According to HSE06, SrTiOsO6 (C2) has a calculated smallest valence-to-conduction band separation at the same k-point of 1.82 eV.
At the HSE06 level, triclinic Pu₃SrRb₂O₁₂ (P1̄, no. 2) shows a calculated smallest valence-to-conduction band separation at the same k-point of 2.81 eV.
At the r2SCAN+rVV10 level, tetragonal La₅As₄N (I4, no. 79) shows a calculated smallest valence-to-conduction band separation at the same k-point of 0.38 eV.
At the HSE06 level, trigonal MnSb₂O₆ (P3̄1m, no. 162) shows a calculated smallest valence-to-conduction band separation at the same k-point of 2.99 eV and a calculated band gap including spin-orbit coupling of 2.99 eV. Experimentally, MnSb2O6 (P321) has a band gap of 1.78 eV (nanostructure, photoacoustic spectroscopy).